compound; symmetry; system; measured; functional; remark; result
MnCoSi(1 0 0) surface; No. 62; 8.4 Å film; -; DFT-LDA; -; "electronic density of states near the Fermi level (within about 0.2 eV) 0.933 states/eV per atom; near-EF spin polarization -30.08 %; largest atomic spin magnetic moment 3.216 μB"
TaMo4; I4/m; (110) surface, 9.9 Å film; -; rev-vdW-DF2; -; electronic density of states near the Fermi level (within about 0.2 eV) 0.672 states/eV per atom
CrB-type calcium monosilicide(1 0 0) surface; -; 9.0 Å film; -; DFT-LDA; -; electronic density of states near the Fermi level (within about 0.2 eV) 0.551 states/eV per atom
NiAs-type nickel monotelluride; -; -; -; DFT-LDA; -; electronic density of states near the Fermi level (within about 0.2 eV) 0.572 states/eV per atom
R8 germanium; No. 148; -; -; GGA-PBEsol; -; electronic density of states near the Fermi level (within about 0.2 eV) 0.133 states/eV per atom
Ti2Mo2CN; I-4m2; (100) surface, 8.5 Å film; -; r2SCAN meta-GGA; -; electronic density of states near the Fermi level (within about 0.2 eV) 0.660 states/eV per atom
NaSnS2(11-20) surface; No. 166; 5.8 Å film; -; GGA-PBEsol; -; electronic density of states near the Fermi level (within about 0.2 eV) 0.320 states/eV per atom
Mo2CoS4(0 0 1) surface; No. 12; 10.8 Å film; -; r2SCAN meta-GGA; -; electronic density of states near the Fermi level (within about 0.2 eV) 0.716 states/eV per atom
Fe2PtPd(1 1 0) surface; No. 47; 8.7 Å film; -; DFT-LDA; -; "electronic density of states near the Fermi level (within about 0.2 eV) 1.004 states/eV per atom; largest atomic spin magnetic moment 2.902 μB"
ruthenium monoaluminide (RuAl); -; (110) surface slab, about 8 Å thick, with Ta for the outermost Al; -; r2SCAN meta-GGA; -; electronic density of states near the Fermi level (within about 0.2 eV) 0.691 states/eV per atom
Pt2AuAg; No. 12; -; -; GGA-PBEsol; -; electronic density of states near the Fermi level (within about 0.2 eV) 0.490 states/eV per atom
AlBNP(0 1 0) surface; No. 8; 4.6 Å film; -; r2SCAN meta-GGA; -; electronic density of states near the Fermi level (within about 0.2 eV) 0.298 states/eV per atom
CrNb2CN2; No. 44; -; -; r2SCAN meta-GGA; -; "electronic density of states near the Fermi level (within about 0.2 eV) 0.423 states/eV per atom; near-EF spin polarization 23.26 %; largest atomic spin magnetic moment 2.712 μB"
FeCoO4; No. 10; -; -; DFT-LDA; -; "electronic density of states near the Fermi level (within about 0.2 eV) 0.716 states/eV per atom; near-EF spin polarization -67.86 %; largest atomic spin magnetic moment 1.798 μB"
HfCu(1 1 0) surface; No. 221; 4.5 Å film; -; GGA-PBE; -; electronic density of states near the Fermi level (within about 0.2 eV) 1.476 states/eV per atom
Si2CGe; No. 31; -; -; vdW-DF-C09; -; electronic density of states near the Fermi level (within about 0.2 eV) 0.033 states/eV per atom
Ti4CrFe2Ni; R3m; (11-20) surface, 8.5 Å film; -; GGA-PBE; doubtful; electronic density of states near the Fermi level (within about 0.2 eV) 1.203 states/eV per atom
OsCoSb4(1 1 0) surface; No. 10; 5.6 Å film; -; GGA-PBE; -; electronic density of states near the Fermi level (within about 0.2 eV) 0.354 states/eV per atom
Al2Cu; No. 10; -; -; GGA-PBEsol; -; electronic density of states near the Fermi level (within about 0.2 eV) 0.289 states/eV per atom
Mn3Ir; -; (0001) surface slab, about 8 Å thick, with Al for the outermost Mn; -; vdW-DF-cx; -; electronic density of states near the Fermi level (within about 0.2 eV) 0.912 states/eV per atom
ZrCuSi2; No. 129; -; -; WC; -; electronic density of states near the Fermi level (within about 0.2 eV) 0.400 states/eV per atom
MnCo3; No. 123; -; Co0.75Mn0.25 (alloy, Fm-3m): ordered moment = 0.6 μB (for Co, average moment); GGA-PBEsol; -; "electronic density of states near the Fermi level (within about 0.2 eV) 1.216 states/eV per atom; mean Fermi velocity ⟨vF⟩ 2.011 10⁵ m/s; near-EF spin polarization -24.77 %; largest atomic spin magnetic moment 2.837 μB"
cobalt disilicide (CoSi2); -; (111) surface slab, about 9 Å thick, with Cu for the outermost Si; -; GGA-PBE; -; electronic density of states near the Fermi level (within about 0.2 eV) 0.356 states/eV per atom
HfSiO(1 0 0) surface; No. 129; 4.9 Å film; -; GGA-PBEsol; doubtful; electronic density of states near the Fermi level (within about 0.2 eV) 0.265 states/eV per atom
PtPdSi2; Pmc21; -; -; rev-vdW-DF2; -; electronic density of states near the Fermi level (within about 0.2 eV) 0.254 states/eV per atom
NiPt; -; (110) surface slab, about 8 Å thick ({100} on the underlying cubic axes), with Cu for the outermost Pt; -; GGA-PBEsol; -; "electronic density of states near the Fermi level (within about 0.2 eV) 1.542 states/eV per atom; near-EF spin polarization -67.53 %; largest atomic spin magnetic moment 0.702 μB"
FeNbTe3; No. 11; two-dimensional (2D) nanosheet, 1 layer; -; PBE+D3(BJ); -; "electronic density of states near the Fermi level (within about 0.2 eV) 0.389 states/eV per atom; near-EF spin polarization 2.09 %; largest atomic spin magnetic moment 2.151 μB"
B2 MgAu; Pm-3m; (110) surface, 6.9 Å film; -; GGA-PBE; doubtful; electronic density of states near the Fermi level (within about 0.2 eV) 0.336 states/eV per atom
MnP-type NiSi; Pnma; -; -; GGA-PBE; -; electronic density of states near the Fermi level (within about 0.2 eV) 0.263 states/eV per atom
orthorhombic Ti3Sn; -; -; -; GGA-PBEsol; -; electronic density of states near the Fermi level (within about 0.2 eV) 0.932 states/eV per atom
Mg4Ag5Cd; No. 123; -; -; DFT-LDA; -; electronic density of states near the Fermi level (within about 0.2 eV) 0.273 states/eV per atom
FeVSi2(1 0 0) surface; No. 4; 9.1 Å film; -; GGA-PBEsol; doubtful; electronic density of states near the Fermi level (within about 0.2 eV) 1.031 states/eV per atom